First-principles data

- VSnAsO6 (space group P312): HISS (remark: not the ground state; doubtful) theoretical bandgap energy 2.7 eV
- Ba2RbO6At (space group R-3): PBEsol (remark: without LO-TO splitting) maximum zone-center phonon frequency (no LO-TO splitting) 633 cm⁻¹
- AlTaTi6C4 (space group P-6m2): PBEsol theoretical bandgap energy 0.0 eV
- Fr2KH3 (space group I4/mmm): PBEsol Debye temperature from elastic constants 143.7 K
- GeAl2ZrO6 (space group P-3m1): PBEsol (remark: without LO-TO splitting) maximum zone-center phonon frequency (no LO-TO splitting) 786 cm⁻¹
- Al7Mo (space group P2/m): PBEsol B0 108 GPa
- TiAg3F7 (space group R3m): r²SCAN (remark: without LO-TO splitting) maximum zone-center phonon frequency (no LO-TO splitting) 548 cm⁻¹
- Pd2SrGe2 (space group I4/mmm): r²SCAN theoretical bandgap energy 0.0 eV; vs experiment: band gap = 0 eV (a metal, no gap)
- A15 PtCr3 (space group Pm-3n), at 6 GPa: HSE06 (remark: doubtful: the run may have ended in a false, metastable or unconverged electronic or spin state) frequency of the lowest Γ-point optical mode (negative values denote imaginary frequencies) -364.6 cm⁻¹
- Zn4Mg3S7 (space group R3m): r²SCAN cell volume per atom 21 Å3/atom
- Sn2Cs2BrCl5 (space group Cm): r²SCAN frequency of the lowest Γ-point optical mode (negative values denote imaginary frequencies) -69.85 cm⁻¹, average high-frequency dielectric constant 3.428, directionally averaged long-wavelength refractive index 1.851
- C11b Cr2Al (space group I4/mmm): HSE06 cell volume per atom 12 Å3/atom